Calculated properties

Formula; Space group; Case; observed; Functional; Result
orthorhombic Ag2W; No. 71; -; -; GGA-PBEsol; "density of states within about 0.2 eV of the Fermi energy 1.205 states/eV per atom; average band velocity magnitude at EF 2.889 10⁵ m/s"
rhombohedral InBPSb; No. 160; -; -; r²SCAN; V/N 21.6 A^3/atom
MgSeO; P213; -; -; GGA-PBEsol; V/N 14.7 A^3/atom
Ag3CuAl4; P4/mmm; -; -; MACE-MPA-0 (machine-learned potential); "elastic stiffness c44 12.25 GPa; polycrystalline Poisson's ratio ν (Hill average) 0.402; longitudinal wave speed cL in a polycrystal 4.150 km s⁻¹; transverse acoustic velocity vT in polycrystalline form 1.677 km s⁻¹; Debye temperature from elastic constants 224.9 K"
tetragonal AuK5O2Te; No. 123; -; -; TASK; electron band mass 1.03 m_0
RbKO2; C2/c; +2.25% uniaxial strain along [001], other dimensions held; -; PET-MAD-S 1.6+D3(BJ) (machine-learned potential); frequency of the lowest Γ-point optical mode (negative values denote imaginary frequencies) 62.84 cm-1
cubic WMgSrBaO6; No. 216; at p = 7.5 GPa; -; MS1; V/N 12.4 A^3/atom
open-framework Si (Si24); -; uniaxially strained by +1.6% along [010]; unstrained Si (Fd-3m): volume = 20.02 Å³/atom (298 K, diffraction); spline MEAM (force field); V/N 21.1 A^3/atom